Computed values

Calculations on a surface Si atom (bonded to 3 Si, and to C of the adsorbate; 0.4 Å below the adsorbate-free surface's top heavy atom; one of 2 alike) beside intact adsorbed C2H2 on pristine p(2×2)-reconstructed Si(100) with buckled dimers (coverage = 0.85/nm2) with r2SCAN ΔSCF on r2SCAN+rVV10 geometries yield a core-level Si 2p3/2 binding energy (from the vacuum level of the adsorbate-free surface, calibrated to one measured line) of 104.12 eV, a core-level Si 2p3/2 binding-energy shift (relative to the substrate's own line) of -0.12 eV, an initial-state part of the Si 2p3/2 shift (relative to the substrate's own line) of -0.28 eV and a final-state (screening) part of the Si 2p3/2 shift (relative to the substrate's own line) of 0.16 eV.
With LC-ωPBE-D3(BJ)/SMD//B3LYP-D4, we obtain for the cleavage of the Si–Si bond in the Si cluster model SiH2(OH)-SiH2F by aqueous OH⁻ (associative pathway, 3 additional explicit waters, etchant concentration 1 mol/L) (remark: this method missed its lab check) a Gibbs energy barrier at 25 °C (largest rise from the reactants or any minimum reached first) of 45.1 kJ/mol and a log10 of the Eyring rate per bond in s⁻¹ (25 °C, 1 mol/L of etchant) of 4.9.
Calculations on the reaction 1/2 O2(g) → O(surface) on initially bare Ru(10-10), after adsorbing 17.4 O per nm² (0.92 nm² cell) with rev-vdW-DF2//r2SCAN+rVV10 (remark: r2SCAN+rVV10 missed its lab check; a rebuilt layer, which a real surface needn't reach; r2SCAN+rVV10's magnetism here may be an artefact) yield a mean reaction energy (from zero up to this coverage) of -2.09 eV and a mean reaction energy (from 13.1 per nm² up to this coverage) of -1.17 eV.
Calculations on the Ca–La pair (neutral atoms, isolated) (lowest electronic state identified) with scalar-relativistic r2SCAN yield a highest occupied orbital energy (1.2 Å apart) of -3.04 eV, a highest occupied orbital energy (1.3 Å apart) of -3.54 eV, a highest occupied orbital energy (1.4 Å apart) of -3.07 eV, a highest occupied orbital energy (1.5 Å apart) of -3.19 eV, a highest occupied orbital energy (1.6 Å apart) of -2.88 eV and a highest occupied orbital energy (1.8 Å apart) of -2.48 eV.
Calculations on the reaction [Cl]* + Ru(EtCp)2 → EtCp* + [Cl]Ru(EtCp) (Ru(EtCp)2 = bis(ethylcyclopentadienyl)ruthenium) at a full inhibitor layer of trichloro(propyl)silane (bound by Si(nPr)Cl3 → SiC3H7Cl2* + Cl*; 2.0 per nm²), less one molecule per cell, on bare copper(111) (surface cell area 1.48 nm²) with optB88-vdW//r2SCAN+rVV10 (remark: not checked against measurements; a lower path may exist; from a constrained structure, not a true saddle; the products lie above the transition state) yield a transition-state energy (relative to the separated reactants) of 1.05 eV.
Calculations on the gas-phase ligand exchange Mo(CH2CHCH2)Cp(CO)2 + BH3 → MoHCp(CO)2 + BH2CH2CHCH2 with transition-state theory with Eckart tunneling on PW6B95-D3(BJ)//ωB97X-D3(BJ) (remark: not checked against measurements) yield a log10 of the rate constant in cm³ molecule⁻¹ s⁻¹ (100 °C, high-pressure limit) of -24.0, a log10 of the rate constant in cm³ molecule⁻¹ s⁻¹ (200 °C, high-pressure limit) of -20.3, a log10 of the rate constant in cm³ molecule⁻¹ s⁻¹ (300 °C, high-pressure limit) of -18.0 and a log10 of the rate constant in cm³ molecule⁻¹ s⁻¹ (400 °C, high-pressure limit) of -16.9.
With rev-vdW-DF2, we obtain for oxyvanite (V3O5) (remark: open d shells are described poorly without a U) a volume of 10 Å³ per atom. Experimentally, it has a volume of 10.17 Å³/atom (diffraction).
With transition-state theory on HSE06-D3(BJ)//r2SCAN+rVV10, we obtain for the reaction C5H9O2* + H* → tBuCOOH at a full inhibitor layer of pivalic acid (bound by tBuCOOH + OH* → C5H9O2* + H2O; 3.3 per nm²) on a-HfO2 with a surface OH coverage of 6.7 per nm² (surface cell area 1.19 nm²) (remark: r2SCAN+rVV10 missed its lab check on layers' densities and losses; from a constrained structure, not a true saddle; one patch of a glass that a learned potential made; with estimated vibrations) a Arrhenius activation energy of the forward reaction (250 °C) of 0.84 eV and a log10 of the rate constant of the forward reaction in s⁻¹ (250 °C) of 5.4.
With rev-vdW-DF2, we obtain for the band of the rock of CH3 bonded to Si (the highest in wavenumber of 3 such; 2 modes per cell) at the reacting site after the step O-H* + O-SiMe2(NMe2)* → (O)2SiMe2* + HNMe2 (earlier: SiMe2(NMe2)2 binds at O-H and loses NMe2 as HNMe2) on OH-terminated amorphous SiO2 (4.1 OH nm⁻²) (1.5 nm² surface cell) (remark: not checked against measurements; one small patch, and a learned potential made the glass; the product may have lower forms) an infrared intensity (per cell, field normal to the surface) of 24 km/mol.
Calculations on an In atom (bonded to 5 O; 3.93 Å from the defect) at an O vacancy (charge 0; the missing O was bonded to 1 In, 1 Ga and 1 Zn; nearest metals Ga at 1.5 Å, In at 1.9 Å, Zn at 2.5 Å, Ga at 3.4 Å and Zn at 3.5 Å) in amorphous multicomponent oxide with In, Ga and Zn cations in a mole ratio of 2:1:1 with r²SCAN (remark: such values missed their lab check, which had only other elements; a learned potential made the glass) yield a quadrupole coupling C_Q of ¹¹⁵In of -340 MHz and a field-gradient asymmetry η of 0.21.
With transition-state theory on CCSD(T)//PBE0-D3(BJ), we obtain for the gas-phase reaction Rh(EtCp)(C2H4)2 + NH3 → Rh(NH2)(C2H4)2 + EtCpH (remark: not checked against measurements; the saddle lies below the separated products; the barrier from the reactants' complex may be much higher) a log10 of the rate per molecule in s⁻¹ under 100 Pa of the co-reactant (200 °C) of -16.8, a log10 of the rate per molecule in s⁻¹ under 100 Pa of the co-reactant (300 °C) of -13.5 and a log10 of the rate per molecule in s⁻¹ under 100 Pa of the co-reactant (400 °C) of -11.1.
Calculations on an O atom (bonded to 3 In; 3.98 Å from the defect) at an O vacancy (charge 0; the missing O was bonded to 1 In, 1 Ga and 1 Zn; nearest metals Ga at 1.5 Å, In at 1.9 Å, Zn at 2.2 Å, Ga at 3.3 Å and Ga at 3.4 Å) in amorphous InGaZnO4 of low density (4.75 g/cm³) with r²SCAN (remark: such values missed their lab check; a learned potential made the glass; the sign means little, as η is near 1) yield a quadrupole coupling C_Q of ¹⁷O of 3.71 MHz and a field-gradient asymmetry η of 0.93.
With RPBE//rev-vdW-DF2, we obtain for Ir(211): cyclo[CCCH2CH2CCH(O)CH2CH2]* → cyclo[CCCH2CH2CH(O)CCHCH2]* + H* an activation barrier from the adsorbed reactant of 0.48 eV.
With r2SCAN+rVV10, we obtain for ClF3 on hydroxylated α-Al2O3(0001) with 15.3 bridging OH per nm² (0.73 intact molecules per nm²) a deformation energy of the surface of 0.32 eV, a deformation energy of the adsorbate of 0.21 eV, an interaction energy of the deformed adsorbate and surface of -1.74 eV, a nonlocal dispersion term of the adsorption energy of -0.23 eV, a zero-point energy change on adsorption of 0.02 eV and a highest harmonic wavenumber of the adsorbate of 616 cm-1.
Calculations on Na_{Mg}–V_{O} in MgO (most favourable atomic arrangement for each defect charge) with r²SCAN (remark: not checked against measurements) yield a transition level above valence band (0/-1) of 3.75 eV, a pressure coefficient of the transition level's height above the valence band (0/-1) of 9 meV/GPa and a pressure coefficient of the transition level's depth below the conduction band (0/-1) of 52 meV/GPa.
With r2SCAN on r2SCAN+rVV10 geometries, we obtain for substitutionally doped 2H-MoS2 (P63/mmc, Nb on Mo, site fraction 12.5%, N_Nb = 2.3×10²¹ cm⁻³) (bulk layered material, ordered neutral dopants, lattice constants fixed at pristine r2SCAN+rVV10 values, SOC neglected) (remark: the same calculation in HSE06 missed its lab check) a calculated change in the band gap on doping (between the host-like band edges) of -0.129 eV.
With rev-vdW-DF2, we obtain for CH3C-covered Co/Si-terminated CoSi(100) (supercell area of 1.17 nm²) a work function (0.9 per nm²) of 4.58 eV, a mean Bader charge per adsorbate (0.9 per nm²) of -1.52 e, a work function (2.6 per nm²) of 4.27 eV, a mean Bader charge per adsorbate (2.6 per nm²) of -1.52 e, a work function (4.3 per nm²) of 3.98 eV and a mean Bader charge per adsorbate (4.3 per nm²) of -1.52 e.
Calculations on a Si atom (bonded to 4 C at 1.70 to 1.89 Å; bonded to the added C; 5.0 Å into the 4H-SiC from the interface) at interstitial C (charge -2; 6.5 Å into the 4H-SiC from the interface) in a stack of SiO2/4H-SiC(11-20) with r2SCAN ΔSCF on HSE06 geometries (remark: atoms' shifts narrowly missed their lab check; one small model of the interface; the frozen core made Si's shifts 12% too large in test molecules) yield a core-level Si 2p binding-energy shift (relative to the mean line inside the 4H-SiC without the defect) of -2.05 eV.
Calculations on MoOF4 + HCl → Mo(OH)ClF4 (addition, gas phase) with transition-state theory with Eckart tunneling on r2SCAN-D4//ωB97X-D3(BJ) (remark: not checked against measurements; may be far slower at low pressure) yield a log10 of the rate constant in cm³ molecule⁻¹ s⁻¹ (100 °C, high-pressure limit) of -24.4, a log10 of the rate constant in cm³ molecule⁻¹ s⁻¹ (200 °C, high-pressure limit) of -22.1, a log10 of the rate constant in cm³ molecule⁻¹ s⁻¹ (300 °C, high-pressure limit) of -20.5 and a log10 of the rate constant in cm³ molecule⁻¹ s⁻¹ (400 °C, high-pressure limit) of -19.3.
With r²SCAN, we obtain for O vacancy near the amorphous SiO2/amorphous InGaZnO4 interface (model 2) (5.4 Å into the amorphous SiO2 from interface 1, total charge 0, reaction: Si-Si + HF → Si-F + H-Si) (remark: one path at one site in one model; only H's modes are counted; not checked against measurements) a zero-point correction to the forward barrier (with hydrogen) of -0.132 eV, a zero-point correction to the forward barrier (with deuterium) of -0.094 eV, a zero-point correction to the reverse barrier (with hydrogen) of -0.109 eV, a zero-point correction to the reverse barrier (with deuterium) of -0.077 eV, a zero-point correction to the reaction energy (with hydrogen) of -0.024 eV and a zero-point correction to the reaction energy (with deuterium) of -0.017 eV.
Calculations on a surface Rh atom (bonded to 9 Rh, and to Mg of the adsorbate; level with the adsorbate-free surface's top heavy atom; one of 3 alike) beside reacted MgCp2 (split into C5H5Mg (on Rh) and C5H5 (on Rh)) on clean (111) surface of rhodium (coverage = 1.01/nm2) with RPBE ΔSCF on r2SCAN+rVV10 geometries (remark: its lab check passed, but had no case like this; other products may be lower) yield a core-level Rh 3d5/2 binding energy (from the Fermi level, calibrated to one measured line) of 306.79 eV and a core-level Rh 3d5/2 binding-energy shift (relative to the substrate's own line) of -0.43 eV.
With a collision-limit estimate on ωB97M(2)//PBE0-D3(BJ), we obtain for the gas-phase reaction GaCl2(OiPr) → GaCl(OiPr) + Cl (remark: not checked against measurements) a log10 of an upper bound on the high-pressure rate constant in s⁻¹ (200 °C) of -28.9, a log10 of an upper bound on the high-pressure rate constant in s⁻¹ (300 °C) of -20.9 and a log10 of an upper bound on the high-pressure rate constant in s⁻¹ (400 °C) of -15.3.
With PBEsol, we obtain for NaCl-type AlN with 8.33% Zn and 8.33% Ti substitution on the cation sublattice (zero stress, one Al40Zn4Ti4N48 special quasirandom structure (SQS)) (remark: the same calculation in r2SCAN+rVV10 missed its lab check) an energy relative to the wurtzite phase of 186.5 meV per formula unit.
Calculations on a surface N atom (bonded to 3 Ga, and to Si of the adsorbate; 0.2 Å above the adsorbate-free surface's top heavy atom) beside reacted SiMe3Cl (split into C2H6ClSi (on Ga and N) and CH3 (on Ga)) on bare, unpassivated (10-10) GaN (coverage = 1.01/nm2) with r2SCAN+rVV10 (remark: other products may be lower) yield a shortest bond length N-Ga of 2.00 Å, a longest bond length N-Ga of 2.07 Å and a bond length N-Si (to the adsorbate) of 1.73 Å.